DFT results

[LAK] BiSbS3, sheet (remark: doubtful): ionisation energy = 6.13 eV
[PBE+D3(BJ)] monoclinic InGaSe2 [#12], two-dimensional crystal, 3L: ionisation energy = 5.28 eV
[DFT (LDA)] monoclinic In3GaSb4 (010) surface [#8], film 6.9 angstroms in thickness: ionisation energy = 4.80 eV
[DFT-PBE] orthorhombic GeSiO4 (110) surface [#20], film 15.2 angstroms in thickness: ionisation energy = 8.22 eV
[DFT-PBE] moncheite (PtTe2), (10-10) surface plane, film 3.5 angstroms in thickness: ionisation energy = 4.62 eV
[HSE06@PBE] trigonal PbBr2 [#156], two-dimensional crystal, 1-layer: ionisation energy = 7.54 eV
[DFT-HSE06] In2Sb2TeSe5, two-dimensional crystal (remark: doubtful): ionisation energy = 6.03 eV
[r²SCAN+rVV10] trigonal SnPt2S6 [#162], two-dimensional crystal, 1-layer: ionisation energy = 6.71 eV
[PW91] chalcopyrite MgSiN2 (110) surface [#122], film 4.9 angstroms in thickness: ionisation energy = 5.05 eV
[HSE06@PBE] monoclinic Ge2SiN4 (010) surface [#11], film 4.5 angstroms in thickness: ionisation energy = 6.83 eV
[rev-vdW-DF2] ZnO, (100)-oriented slab, thickness: approx. 11 Å: ionisation energy = 5.89 eV
[PBE0@PBE] monoclinic In2Ga3As5 (100) surface [#5], film 18.5 angstroms in thickness: ionisation energy = 5.41 eV
[PBE0@PBE] zinc-blende SiGe (110) surface [#216], H-capped slab of thickness 3.9 Å: ionisation energy = 5.74 eV
[DFT (LDA)] K2PtCl6-type Rb2TiCl6 (111) surface, film 17.7 angstroms in thickness: ionisation energy = 6.89 eV
[DFT-PBEsol] monoclinic GeSiN2O (010) surface [#8], film 8.9 angstroms in thickness: ionisation energy = 6.58 eV
[DFT-PBE] orthorhombic SrCaH4 (100) surface [#31], film 5.6 angstroms in thickness: ionisation energy = 4.43 eV
[r²SCAN+rVV10] rhombohedral WS2, two-dimensional crystal, 2L (remark: doubtful): ionisation energy = 5.41 eV [experiment: WS2 (R3m): ionisation energy 5.74 eV (film, 1 layer)]
[DFT (LDA)] rhombohedral WSSe [#160], two-dimensional crystal, 2L (remark: doubtful): ionisation energy = 5.85 eV
[DFT (LDA)] tetragonal YSc2InN4 (100) surface [#119], film 4.6 angstroms in thickness: ionisation energy = 3.67 eV
[DFT-PBEsol] Sb2Se3, two-dimensional crystal: ionisation energy = 5.16 eV
[DFT-r2SCAN] AlN (10-10) surface, film 10.8 angstroms in thickness: ionisation energy = 5.86 eV [experiment: AlN (P63mc): ionisation energy 9.5 eV (air-exposed epitaxial film, unchanged after sputter and anneal, synchrotron ARUPS)]
[PBE+D3(BJ)] Sn3S2Se4 [Cm], sheet, 2 layers (remark: doubtful): ionisation energy = 6.11 eV
[DFT-r2SCAN] orthorhombic PbSe [#63], two-dimensional crystal, 3L: ionisation energy = 4.59 eV
[PBE+D3(BJ)] hexagonal K2Be2AsP (11-20) surface [#187], film 7.6 angstroms in thickness: ionisation energy = 3.72 eV